Calculated properties

Task: estimate the DFT-LDA result for rhombohedral C₃NV₆ (R3).
Answer: mean density of states in a window of roughly ±0.2 eV centred on E_F 0.678 states/eV per atom

Task: estimate the GGA-PBEsol result for CaMg2S3 (Immm).
Answer: transverse sound velocity v_t of the polycrystalline aggregate 4.150 km/s and Debye temperature from elastic constants 512.2 K

Task: estimate the revTPSS result for L10 CoPt (P4/mmm) (+1% uniaxial strain along [001]).
Answer: magnetization M 1.14 Bohr magnetons per atom
When unstrained CoPt (P4/mmm) is measured, the net moment is 1.2 μB/atom.

Q: What does HSE give for trigonal CCuNb₂S₂ (P3m1) (pressure: 10 GPa)?
A: The volume per atom is 13.8 Å³/atom.

Task: estimate the HSE result for Sc2Se3 (Pnma) (+3% biaxial strain in the (001) plane).
Answer: volume per atom 21.8 Å³/atom

Q: What does HISS give for rhombohedral AsGa₃InP₃ (R3m)?
A: The theoretical min. direct gap is 1.579 eV.

Q: What does optB88-vdW give for galena (lead monosulfide) (Fm3̄m) ([110] axis strained uniaxially by -0.5%)?
A: The volume per atom is 28.0 Å³/atom.
Measurements on unstrained PbS (Fm-3m) find a volume of 25.91 Å³/atom (150 K, diffraction).

Q: What does AM05 give for Mn3Ge (P63/mmc)?
A: The magnetization M is 1.09 Bohr magnetons per atom.
As measured, Mn3Ge (D0_22, I4/mmm) has a saturation moment per atom of 0.23 μB (298 K, composition Mn3.4Ge).

Q: What does r²SCAN give for SnPb2SiO8 (Cmmm)?
A: The enthalpy of formation is -1.55 eV per atom.

Task: estimate the r²SCAN result for cubic Fr₂I₆KLa (Fm3̄m).
Answer: density ρ 4.218 g cm⁻³, average nearest-neighbor distance 3.453 Å, unit-cell parameter a 12.97 Å and average distance from the La site to its 6 nearest neighbors 3.146 Å

Task: estimate the GGA-PBEsol result for orthorhombic Al₂As₃Ga (Pmn2₁).
Answer: polycrystalline P-wave velocity 5.451 km/s, transverse sound velocity v_t of the polycrystalline aggregate 3.104 km/s and Debye temperature from elastic constants 362.3 K

Task: estimate the r²SCAN result for rhombohedral Cu₂In₄Ni (R3̄m) (+3% biaxial (0001) strain at constant perpendicular cell length).
Answer: average nearest-neighbor distance 2.593 Å, shortest Cu nearest-neighbour distance 2.420 Å and longest Cu–neighbour distance in the first coordination sphere 2.868 Å

Q: What does TM give for trigonal AlAsGaN (P3m1) (pressure: 6 GPa)?
A: The volume per atom is 15.5 Å³/atom.

Q: What does GGA-PBEsol give for SrScInSnO6 (R3)?
A: The volume per atom is 13.2 Å³/atom.

Q: What does GGA-PBEsol give for tetragonal InMg (P4/mmm)?
A: The intrinsic resistivity at 300 K is 5.3 μΩ·cm.

Task: estimate the HISS result for monoclinic CNNbTi (P2₁/m).
Answer: volume per atom 10.1 Å³/atom

Q: What does PET-OMat-S (machine-learned potential) give for monoclinic ordered Sn₀.₅Ge₀.₂₅Si₀.₂₅ (C2)?
A: The isotropic shear modulus μ (Hill approximation) is 31.78 GPa, the aggregate Young's modulus Y (VRH) is 78.45 GPa, the VRH Poisson's ratio is 0.234, the hardness (Vickers, empirical estimate) is 4.798 GPa, the polycrystalline P-wave velocity is 4.320 km/s and the transverse sound velocity v_t of the polycrystalline aggregate is 2.544 km/s.

Task: estimate the PET-OMat-S (machine-learned potential) result for orthorhombic AlGaN₆Sc₄ (Amm2).
Answer: lowest q = 0 optical phonon frequency ν_opt (minus sign if imaginary) -74.05 cm⁻¹

Q: What does GGA-PBEsol give for CaPt3Si (I4mm)?
A: The bulk modulus K is 159 GPa.

Task: estimate the vdW-DF-cx result for tetragonal AuIrZnZr (I4̄m2).
Answer: mean density of states in a window of roughly ±0.2 eV centred on E_F 0.361 states/eV per atom and average electron speed at the Fermi level 2.766 10⁵ m/s

Task: estimate the GFN1-xTB (tight binding) result for β-Ga2O3 (C2/m) (+2% uniaxial strain along [010]).
Answer: volume per atom 11.3 Å³/atom
Experiment gives unstrained Ga2O3 (C2/m) a volume of 10.44 Å³/atom (273 K, diffraction).

Q: What does GGA-PBEsol give for monoclinic BiCs₂LaTe₄ (P2/m)?
A: The transverse sound velocity v_t of the polycrystalline aggregate is 1.562 km/s and the Debye temperature from elastic constants is 150.5 K.

Task: estimate the r²SCAN result for scheelite lanthanum orthoniobate (+1.6% biaxial (001) strain at constant perpendicular cell length).
Answer: low-frequency dielectric constant 17.1
In experiments on unstrained LaNbO4 (phase not stated), the static permittivity is 19.3 (ceramic, sintered at 1250 C).

Task: estimate the r2SCAN+rVV10+SOC result for hexagonal MoS₂Se₂Sn (P6̄m2) (remark: doubtful: the gap is so narrow that the bands may be crossed or inverted).
Answer: theoretical band gap E_g 0.10 eV

Task: estimate the optB88-vdW result for trigonal ordered Sn₀.₅Ge₀.₅ (P3̄m1).
Answer: mean density of states in a window of roughly ±0.2 eV centred on E_F 0.230 states/eV per atom and average electron speed at the Fermi level 3.990 10⁵ m/s

Q: What does GGA-PBEsol give for tetragonal ordered ZnS₀.₅Se₀.₅ (I4₁/amd) (pressure: 2 GPa)?
A: The lowest q = 0 optical phonon frequency ν_opt (minus sign if imaginary) is 35.62 cm⁻¹.

Task: estimate the GFN1-xTB (tight binding) result for rhombohedral Al₂As₅BGa₂ (R3m) (ε_biax = +1% in the (101̄0) plane).
Answer: ΔE vs. the undeformed cell 1.617 meV atom⁻¹ and average in-plane stress (tensile positive) 1.240 GPa

Task: estimate the GGA-PBEsol result for rhombohedral ordered Ga₀.₅Al₀.₅N (R3m) (ε_biax = +1% in the (101̄0) plane) (remark: without LO-TO splitting).
Answer: highest-frequency Γ mode without LO–TO splitting 761 cm⁻¹

Task: estimate the PBEsol+DMFT result for PdAuNiSn2 (P3m1) (-0.5% biaxial strain in the (10-10) plane).
Answer: largest paramagnetic-state d-shell local moment at long times 0.064 μB, max. d-shell μ_inst 0.958 μB and quasiparticle mass enhancement 1.178

Q: What does r²SCAN give for tetragonal Cu₂GaMg (P4/mmm) (remark: doubtful)?
A: The lowest q = 0 optical phonon frequency ν_opt (minus sign if imaginary) is 76.67 cm⁻¹.

Task: estimate the GGA-PBEsol result for monoclinic Mo₅Ti₃ (C2).
Answer: Debye temperature from elastic constants 387.8 K

Q: What does PBEsol+SOC give for trigonal Ge₂Si₃Sn (P3m1) ([0001] axis strained uniaxially by -2.4%)?
A: The mean density of states in a window of roughly ±0.2 eV centred on E_F is 0.078 states/eV per atom.